{"compound": "Cr4S3Se3", "space_group": "R3", "system": "+1.6% uniaxial strain along [0001]", "method": "r2SCAN", "magnetization M [μ_B/atom]": 0.00}
{"compound": "HfVSSe3", "space_group": "P3m1", "system": "+1% uniaxial strain along [1-100], other dimensions held", "method": "PBE+D3(BJ)", "magnetization M [μ_B/atom]": 0.18}
{"compound": "MnTe", "space_group": "P63/mmc", "system": "at 2 GPa", "method": "vdW-DF", "magnetization M [μ_B/atom]": 0.00}
{"compound": "Mg4MnPt", "space_group": "C222", "method": "PBE", "magnetization M [μ_B/atom]": 0.20}
{"compound": "FeB-type MnB", "space_group": "Pnma", "system": "at 1.5 GPa", "method": "LDA", "magnetization M [μ_B/atom]": 0.93, "experiment": "MnB (Pnma) at ambient pressure: saturation moment per atom 0.96 μB (0 K)"}
{"compound": "CoCu", "space_group": "R-3m", "system": "at 10 GPa", "method": "PBEsol", "magnetization M [μ_B/atom]": 0.75}
{"compound": "Ru2Co2Cu3Al7", "space_group": "P4mm", "method": "PBE", "magnetization M [μ_B/atom]": 0.02}
{"compound": "CeAgSb2", "space_group": "P4/nmm", "method": "LDA", "magnetization M [μ_B/atom]": 0.13, "experiment": "saturation moment per atom 0.1 μB (tetragonal ZrCuSi2 type, single crystal, 2 K, SQUID magnetometry)"}
{"compound": "Sr2NiMoO6", "space_group": "I4/m", "system": "+1% uniaxial strain along [100]", "method": "r2SCAN", "magnetization M [μ_B/atom]": 0.20}
{"compound": "Mn2VSbTe5", "system": "2D sheet, +1% biaxial strain in its plane", "method": "PBEsol", "magnetization M [μ_B/atom]": 1.27}
{"compound": "MnZnS2", "space_group": "P-3m1", "system": "on the lattice of MnZnSe2", "method": "r2SCAN", "magnetization M [μ_B/atom]": 1.25}
{"compound": "BiRuFe2O6", "space_group": "R3", "system": "at 5 GPa", "method": "PBE", "remark": "not the ground state", "magnetization M [μ_B/atom]": 0.82}
{"compound": "Ni3Al", "space_group": "Fm-3m", "system": "on the lattice of Ni3Sn", "method": "PBE", "magnetization M [μ_B/atom]": 0.00, "experiment": "unstrained Ni3Al (Pm-3m): saturation moment per atom 0.0563 μB (magnetization measurement)"}
{"compound": "NaTiNBr", "space_group": "R3m", "method": "PBEsol", "magnetization M [μ_B/atom]": 0.24}
{"compound": "Cs6NiCdO2", "space_group": "P-6m2", "method": "PBE", "magnetization M [μ_B/atom]": 0.01}
{"compound": "MnRhGe", "space_group": "P-62m", "method": "PBEsol", "magnetization M [μ_B/atom]": 1.30}
{"compound": "MnPS3", "space_group": "C2/m", "system": "+1% biaxial strain in the (001) plane", "method": "vdW-DF", "magnetization M [μ_B/atom]": 0.00}
{"compound": "EuNi2Ge2", "space_group": "I4/mmm", "system": "-1.5% uniaxial strain along [110]", "method": "PBE", "magnetization M [μ_B/atom]": 1.38}
{"compound": "MnZn", "space_group": "Pm-3m", "method": "WC", "magnetization M [μ_B/atom]": 1.40}
{"compound": "NiFe", "space_group": "Cm", "system": "-2% biaxial strain in the (001) plane", "method": "PBE", "magnetization M [μ_B/atom]": 1.62, "experiment": "unstrained Fe0.5Ni0.5 (alloy, Fm-3m): saturation moment per atom 1.65 μB (magnetisation)"}
{"compound": "VFeO3", "space_group": "R-3", "method": "PBE+U", "magnetization M [μ_B/atom]": 0.60, "experiment": "VFeO3 (phase not stated): saturation moment per atom 0.03 μB (4.2 K, at 11 kG, weak net moment, vibrating coil magnetometer)"}
{"compound": "NiS", "space_group": "P63/mmc", "system": "on the lattice of NiSe", "method": "r2SCAN", "remark": "doubtful", "magnetization M [μ_B/atom]": 0.85}
{"compound": "MnFe2Ga3O9", "space_group": "Cmcm", "method": "r2SCAN", "magnetization M [μ_B/atom]": 0.00}
{"compound": "SrLa2FeO6", "space_group": "R-3", "method": "PBEsol", "magnetization M [μ_B/atom]": 0.20}
{"compound": "Sr2Fe2OS2F2", "space_group": "I4/mmm", "system": "+1% uniaxial strain along [100]", "method": "PBE", "magnetization M [μ_B/atom]": 0.87}
{"compound": "Fe2Pt3Ni3", "space_group": "P-4m2", "system": "-3% biaxial strain in the (001) plane, other dimensions held", "method": "PBE", "magnetization M [μ_B/atom]": 1.16}
{"compound": "SrCaVO4", "space_group": "I4mm", "system": "+6.75% shear strain between [001] and [110]", "method": "LDA", "magnetization M [μ_B/atom]": 0.11}
{"compound": "Ti5FeSn2", "space_group": "Amm2", "system": "at 15 GPa", "method": "rVV10", "magnetization M [μ_B/atom]": 0.09}
{"compound": "CdCoF4", "space_group": "Cmmm", "system": "spins ferromagnetic", "method": "PBEsol+U", "magnetization M [μ_B/atom]": 0.50}
{"compound": "CrTaTe4", "space_group": "P2/m", "system": "spins ferromagnetic", "method": "LDA (VWN)", "magnetization M [μ_B/atom]": 0.41}
{"compound": "SrZnVO4", "space_group": "I4mm", "method": "PBEsol", "magnetization M [μ_B/atom]": 0.10}
{"compound": "CrMoC2", "space_group": "R-3m", "method": "RPBE", "magnetization M [μ_B/atom]": 0.40}